Crystal & Symmetry & Case & Functional & Remark & Result & observed \\
\hline
trigonal In2AlN3 & P3m1 & - & r²SCAN & - & unit cell dimension a 3.397 Å; length of lattice vector c 16.63 Å & - \\
tetragonal ZrLi & P4/nmm & (100) facet, 9.0 Å film & LDA & - & vacuum work function 3.20 eV & - \\
ZrTiSi2 & Pmn21 & - & PBE & - & unit cell dimension a 3.727 Å; unit-cell edge length b 6.771 Å; length of lattice vector c 5.184 Å & - \\
Mg2LaTaO6 & R-3 & (11-20) surface, 8.4 Å film & PBEsol & - & ionisation energy 5.57 eV & - \\
trigonal InGaAlAs3 & P3m1 & - & PET-OMat-S (machine-learned potential) & - & elastic tensor component C44 28.75 GPa; Voigt-Reuss-Hill Poisson ratio ν_VRH 0.261; empirically predicted hardness H_V 4.878 GPa; longitudinal sound speed in the polycrystalline material 4.601 km/s; aggregate shear-wave velocity V_S 2.617 km/s; Debye characteristic temperature from elastic data 293.9 K & - \\
Ti2WMoSi4 & Pmm2 & neutral W-on-Ti antisite (next to 4 Mo, 6 Si and 2 Ti), 32-atom cell, from the pure elements & PBEsol & - & defect formation energy 1.23 eV & - \\
trigonal TaWSSe3 & P3m1 & Fe replacing W, 1 in 4 & MACE-MPA-0 (machine-learned potential) & doubtful: it includes the strain energy of another functional's geometry & energy of substitution 1.59 eV & - \\
orthorhombic Li3PS2Se2 & Fmm2 & - & PET-OMAD-S (machine-learned potential) & without LO-TO splitting & highest-frequency Γ mode without LO–TO splitting 514 cm^-1 & - \\
tetragonal ordered In0.5Al0.5P & P-4m2 & (100) facet, 10.0 Å film & PET-OMat-S+D3(BJ) (machine-learned potential) & - & γ_surf 0.96 J m-2 & - \\
tetragonal ordered Mg0.2Zn0.8O & I4/mmm & (110) facet, 4.3 Å film & PBEsol & - & EA 3.94 eV & Mg0.2Zn0.8O (P63mc): electron affinity = 3.7 eV (film, UPS and UV-vis Tauc gap) \\
orthorhombic ordered Zr0.5Ti0.5Si2 & F222 & (110) facet, 8.5 Å film & PBEsol & - & vacuum work function 4.04 eV & - \\
tetragonal AgFeAs & P4/nmm & Mn replacing Fe, 12.5% Mn & PBEsol & doubtful & N(E) within ~0.4 eV of E_F 0.561 states/eV per atom; spin polarization P close to the Fermi level -22.34 %; total magnetic moment per cell 2.346 Bohr magnetons; largest local magnetic moment (spin contribution) 1.913 Bohr magnetons & - \\
rhombohedral ordered Mg0.5Zn0.5O & R-3m & (11-20) facet, 6.0 Å film & PBEsol & - & γ_surf 1.83 J m-2 & - \\
monoclinic CdZnW2O8 & P2 & neutral vacancy on the O sublattice (site 1 of 4), 24-atom cell, from the pure elements & LDA & doubtful: it includes the strain energy of another functional's geometry & defect formation energy 4.87 eV & - \\
HfGeO4 & Cmmm & Bi substituting for Ge, 1 in 4 & PBE & - & unit cell dimension a 6.733 Å; unit-cell edge length b 6.757 Å; length of lattice vector c 3.150 Å; avg. dopant–NN distance (6 neighbors) 2.224 Å; relative variation of the volume per atom 6.032 % & - \\
trigonal ordered Ga0.75Al0.25As & P3m1 & neutral vacancy on the Ga sublattice (site 1 of 3), 32-atom cell & PBE+D3 & doubtful & total magnetic moment per cell 0.085 Bohr magnetons; largest local magnetic moment (spin contribution) 0.015 Bohr magnetons & - \\
MoSiC2 & P63mc & neutral Cu interstitial, 32-atom cell, from the pure elements & PBE & - & defect formation energy 1.32 eV & - \\
sudovikovite (platinum(IV) selenide) & - & 2D slab, 3 layers & r2SCAN+D3(BJ) & - & average nearest-neighbour interatomic distance 2.510 Å; geometric thickness (center to center of the outermost atoms) 13.30 Å; average interlayer spacing 5.334 Å & - \\
trigonal AuCuSb2 & P-3m1 & (10-10) facet, 11.3 Å film & PBEsol & - & N(E) within ~0.2 eV of E_F 0.311 states/eV per atom & - \\
trigonal ordered Bi2Se0.5S0.5 & P-3m1 & - & vdW-DF2 & - & N(E) within ~0.4 eV of E_F 0.434 states/eV per atom & - \\
rhombohedral MgGeBr6 & R3 & 2D slab, 1 layer & LDA & - & calculated electronic band gap 1.46 eV & - \\
A15 niobium stannide & - & neutral vacancy on the Sn sublattice, 32-atom cell & LAK & doubtful: the average over energy may be far from the value at the Fermi level itself, and can even change the other way & N(E) within ~0.4 eV of E_F 1.077 states/eV per atom & - \\
monoclinic In2Al2Se5S & C2 & - & PBEsol & - & calculated electronic band gap 0.29 eV & - \\
trigonal V2N3 & P-3m1 & Mo replacing vanadium, 1 in 14 & PBEsol & - & unit cell dimension a 2.786 Å; length of lattice vector c 6.232 Å; avg. dopant–NN distance (6 neighbors) 2.058 Å; relative variation of the volume per atom 1.008 % & - \\
monoclinic Ga5P2As2Sb & Cm & (010) facet, 4.0 Å film & PBEsol & - & calculated electronic band gap 1.52 eV & - \\
triclinic Ba2SrSi6 & P-1 & neutral vacancy on the Sr sublattice, 36-atom cell & r²SCAN & - & N(E) within ~0.4 eV of E_F 0.294 states/eV per atom & - \\
monoclinic ScYSi2O7 & C2 & - & r²SCAN & - & calculated electronic band gap 5.29 eV & - \\
cubic Si4Ge3C & P-43m & - & LDA & - & N(E) within ~0.4 eV of E_F 0.089 states/eV per atom & - \\
trigonal Au2CuSn3 & P-3m1 & - & PBEsol & - & lowest ω_opt(Γ) (< 0 if imaginary) 34.24 cm^-1 & - \\
monoclinic BaNCSCl & P21/m & - & PBEsol & - & unit cell dimension a 5.830 Å; unit-cell edge length b 4.598 Å; length of lattice vector c 8.607 Å; conventional unit-cell parameter β 98.97 ° & a = 5.886, b = 4.658, c = 8.644 Å (single crystal, single-crystal X-ray diffraction, on the paper's own axes) \\
Bi2Sb2Te5Se & - & sheet & PBE & - & formation energy -0.19 eV per atom & - \\
Ta2O5 & Cmmm & (010) surface, 13.1 Å film & PBE & - & average nearest-neighbour interatomic distance 1.943 Å; slab thickness d between the centres of the outermost atoms 11.11 Å; shortest interatomic distance 1.893 Å & - \\